First-principles data

| Crystal | Symmetry | Case | Functional | Remark | Result | measured |
|---|---|---|---|---|---|---|
| rock-salt ClK | - | - | PW91 | - | calculated band gap 5.1 eV | band gap = 8.5 eV (NaCl structure, approximate value) |
| MgO2Sn | P4/nmm | - | PBE0 | - | calculated band gap 3.5 eV | - |
| AgCrWS4 | P2/m | - | DFT (PBE) | - | volume 20 Å³ per atom | - |
| LiAgSb2O6 | R32 | - | DFT (PBEsol) | - | volume 11 Å³ per atom | - |
| InO3Sc | C2/m | with the lattice vectors of ScGaO3 | DFT (PBE) | - | mean distance to the nearest neighbour 2.013 Å; mean distance from the In site to its 4 nearest neighbours 2.019 Å | - |
| NbV | P21/m | - | DFT (PBEsol) | - | mean distance from the V site to its 14 nearest neighbours 2.878 Å | - |
| B20 CoSi | - | -1.5% uniaxial deformation along [110] | DFT (PBEsol) | doubtful | mean transverse strain 0.452 % | - |
| CrO6S | P4mm | - | r²SCAN+rVV10 | - | formation energy -1.0 eV per atom | - |
| Al2GaInO6 | R3 | +2% uniaxial deformation along [0001] | r²SCAN+D3(BJ) | - | energy relative to the unstrained cell 3.739 meV/atom; uniaxial stress, positive in tension 6.205 GPa | - |
| As2Be2Ca | P-3m1 | - | DFT (PBE) | - | calculated smallest direct gap 1.375 eV | - |
| tetragonal O3SrTi | I4/mcm | +1% uniaxial deformation along [001] | PBEsol+U | - | volume 12 Å³ per atom | unstrained O3SrTi (I4/mcm): volume = 11.84 Å³/atom (diffraction) |
| theta-Al2O3 | C2/m | -2% biaxial strain in the (001) plane | DFT (PBE) | - | hole mass (harmonic mean over directions) 4.517 m_e; energy relative to the unstrained cell 9.668 meV/atom; mean in-plane stress, positive in tension -7.662 GPa | - |
| ordered Si0.5Sn0.5 | Imm2 | - | GFN1-xTB (tight binding) | - | elastic Debye temperature 229.0 K | - |
| IrCo3 | P-6m2 | - | DFT (PBE) | - | density of states within about 0.2 eV of the Fermi level 1.178 states/eV per atom; mean Fermi velocity 2.846 10⁵ m/s; spin polarisation near the Fermi level -18.21 %; largest spin moment on one atom 1.717 μB; Drude plasma energy (mean over directions) 5.642 eV; Drude plasma energy (in the basal plane) 6.097 eV | - |
| SeTe7V3W | Pm | (001) in-plane biaxial strain of +1% | r2SCAN meta-GGA | - | density of states within about 0.4 eV of the Fermi level 0.634 states/eV per atom | - |
| CoGeNiSi | Pmn21 | (001) in-plane biaxial strain of -3.6% | r2SCAN meta-GGA | - | density of states within about 0.2 eV of the Fermi level 0.381 states/eV per atom | - |
| ordered InP0.25As0.75 | Amm2 | - | DFT (PBE) | - | volume 29 Å³ per atom | - |
| HfO6Pb2Sn | I4mm | - | MACE-MPA-0 (machine-learned potential) | - | volume 14 Å³ per atom | - |
| AlCuMn2 | Pmmm | sheared by +2.25% between the [010] and [100] axes | PBE+rVV10L | - | density of states within about 0.2 eV of the Fermi level 0.794 states/eV per atom; mean Fermi velocity 3.175 10⁵ m/s; spin polarisation near the Fermi level -35.40 %; largest spin moment on one atom 2.640 μB | - |
| diopside (CaMgO6Si2) | - | (001) in-plane biaxial strain of -1% | PET-OMat-S (machine-learned potential) | - | energy relative to the unstrained cell 1.460 meV/atom; mean in-plane stress, positive in tension -2.090 GPa | - |
| CdGeN2 | R3m | at a pressure of 12 GPa | DFT (PBEsol) | - | volume 12 Å³ per atom | - |
| B2Cr3Zr | P6/mmm | - | DFT (PBEsol) | - | calculated band gap 0.0 eV | - |
| InS | R3m | with the lattice vectors of InSe | PBE+D3(BJ) | without LO-TO splitting | highest zone-center phonon frequency 260 cm⁻¹ | unstrained InS (Pnnm): highest zone-centre phonon = 317.6 cm⁻¹ (single crystal, 300 K, Raman scattering) |
| Si4TaTi2V | Pmm2 | - | LAK | doubtful: it includes the strain energy of another functional's geometry | formation energy -0.3 eV per atom | - |
| tetragonal BaO3Ti | P4mm | (110) in-plane biaxial strain of -2% | DFT (PBEsol) | - | lattice constant a 3.952 Å; lattice constant c 3.967 Å; density 6.252 g/cm³; mean distance to the nearest neighbour 2.098 Å; shortest distance from Ba to its first shell of neighbours 2.751 Å; strain normal to the (110) plane 1.125 % | unstrained BaO3Ti (tetragonal, P4mm): a = 3.994, c = 4.038 Å (phase stable 263-397 K), density = 6000 kg/m³ |
| Ta3NbRu4 | Pmmm | at 3 GPa | DFT (PBEsol) | - | volume 15 Å³ per atom | - |
| PdAgCoIn | P3m1 | - | PET-OMat-S (machine-learned potential) | without LO-TO splitting | highest zone-center phonon frequency 216 cm⁻¹ | - |
| Ag6InSn | Pmm2 | - | PET-OMat-S (machine-learned potential) | - | bulk modulus 70 GPa | - |
| cubic ScPb2TaO6 | Fm-3m | - | DFT (PBE) | - | lattice constant a 8.195 Å; density 8.886 g/cm³; mean distance to the nearest neighbour 2.188 Å | a = 8.136 Å (powder X-ray diffraction) |
| GdLuO3 | P3m1 | - | LDA (VWN) | - | largest spin moment on one atom 6.876 μB | - |
| Ca2O6RuSn | I4/m | - | DFT (PBE) | not the ground state | formation energy -1.9 eV per atom | - |
| CuO | - | two-dimensional (2D) nanosheet, with the lattice vectors of SnO | DFT (PBE) | - | lowest optical phonon at the zone centre (negative if imaginary) 113.4 cm⁻¹ | - |